First-principles data

According to PBEsol, the (100) surface of RaI4 [P-1] (11.6 Å film) has a mean distance to the closest neighbouring atom of 3.105 Å, a slab thickness between the outermost nuclei of 11.66 Å and a shortest interatomic distance of 2.867 Å. At the PBEsol level, a (110) slab of PdAl2 (about 15 Å thick, with silicon in place of the outermost aluminum) shows a DOS within ~0.2 eV of E_F of 0.473 states/eV per atom. According to r2SCAN, Ta-site Sc in Ta2MoPd [P4/mmm, No. 123] (1 out of 16) has a DOS within ~0.4 eV of E_F of 0.744 states/eV per atom. At the r2SCAN+SOC level, Ti-site Pb in CaTi2O4 [Cmcm, No. 63] (1 out of 12) shows a DOS within ~0.4 eV of E_F of 0.413 states/eV per atom. According to PBEsol+DMFT, Pd3Cd [Pm-3m, No. 221] has a largest long-lived d-shell local moment in the paramagnetic state of 0.046 μB, a highest instantaneous on-site magnetic moment of the d electrons of 0.557 μB and a mass enhancement m*/m of 1.069. According to HSE06, Co-site Ag in cubic Laves phase TiCo2 (1 out of 16) has a ΔE_sub of 1.3 eV. At the r2SCAN+SOC level, the (100) facet of GeSiC2 [Ama2, No. 40] (t_film = 5.3 Å) shows a VBM depth below vacuum of 5.0 eV. According to PBEsol, Zn substituting for Ga (site 2 of 3) in Ca2Pd3AuGa4 [C222] (1 in 12) has a DOS within ~0.4 eV of E_F of 0.489 states/eV per atom. At the HSE06 level, a neutral Cu-site vacancy (6-fold site) in Cu7BiO12 [Im-3, No. 204] (40-atom simulation cell, with respect to the elemental phases) (remark: doubtful: it includes the strain energy of another functional's geometry) shows a formation energy of 2.7 eV. At the r2SCAN level, Pd-site Pt in CaMgPd2Si2 [P-3m1, No. 164] (1 out of 18) shows a length of lattice vector a of 4.241 Å, a lattice constant c of 6.994 Å, a mean dopant-site bond length (CN = 7) of 2.617 Å and an atomic volume change ΔΩ/Ω_0 of -0.039 %. At the LDA level, the (100) facet of HfPdCuSi2 [I-4m2, No. 119] (t_film = 5.6 Å) (remark: doubtful: it includes the strain energy of another functional's geometry) shows a surface energy γ of 2.4 J/m^2. At the r2SCAN+SOC level, Zr6In4AlGa [I4/mmm, No. 139] shows a heat of formation of -0.5 eV per atom. At the PBEsol level, a neutral Zn-site vacancy (5-fold site) in Ba2MgZn3Ga4 [P-4m2, No. 115] (30-atom simulation cell, with respect to the elemental phases) shows a formation energy of 1.2 eV. According to HSE03, a sheet of HgGaTeI (remark: doubtful) has a VBM depth below vacuum of 5.9 eV. According to PBEsol, the (010) facet of LaBiO3 [P2_1/c, No. 14] (t_film = 6.3 Å) has a computed VBM–CBM gap of 2.7 eV. When undoped Gd2SiO5 (P21/c) is measured, the band gap is 5.95 eV. According to HISS, Gd-site Sm (9-fold site) in X1-Gd2SiO5 (1 out of 8) (remark: doubtful) has a computed widest band gap in the vicinity of the Fermi level of 5.602 eV.